At the r2SCAN meta-GGA level, cinnabar CdTe (under biaxial strain of +2.4% in the (10-10) plane, other dimensions fixed) shows a ΔE vs. the undeformed cell of 10.35 meV/atom and a half-trace of the in-plane stress tensor (compression negative) of 2.288 GPa.

Measurements on CuKSe (P63/mmc) find a volume of 24.06 Å³/atom (diffraction). At the HSE06 hybrid DFT level, CuKSe (P63/mmc) shows a cell volume per atom of 24.8 Å3/atom.

As measured, unstrained CoPdO2 (R-3m) has a band gap of 0 eV (a metal, no gap). According to OFR2, CoPdO2 delafossite (under biaxial strain of +0.8% in the (10-10) plane) has a calculated electronic band gap of 0.00 eV.

According to LDA+U, Heusler InCu2Sc (Fm-3m) has a wavenumber of the lowest-lying optical phonon at the Brillouin zone centre (negative if imaginary) of 123.0 cm⁻¹.

According to DFT (PBEsol), SnIn2Se (I-42d) has a K0 of 40 GPa.

According to HSE06 hybrid DFT, Cu2LiPSe4 (I-42m) has a calculated direct band gap of 2.057 eV.

At the HSE06 hybrid DFT level, Nb2WMo (F-43m) shows a mean density of states in a window of roughly ±0.2 eV centred on EF of 0.590 states/eV per atom and a mean Fermi velocity ⟨vF⟩ of 8.222 10⁵ m/s.

According to r2SCAN meta-GGA, SiGe (R-3m) (under biaxial strain of +0.75% in the (0001) plane) has a cell volume per atom of 21.6 Å3/atom.

According to r2SCAN meta-GGA, Al2Cu4TiSc (P4/mmm) has a lattice parameter a of 4.295 angstrom, a c-axis length of 6.052 angstrom, a mass per unit volume of 5.965 g/cm3 and an avg. NN distance rNN of 2.606 angstrom.

According to r2SCAN meta-GGA, InZnCuBa (R3m) (remark: without LO-TO splitting) has an ω_max(Γ) of 181 cm⁻¹.

According to rigid-ion Morse (force field), Zn2SrO3 (Immm) has a K0 of 125 GPa.

According to DFT (PBEsol), ScCuGeS4 (I-4) (remark: without LO-TO splitting) has an ω_max(Γ) of 370 cm⁻¹.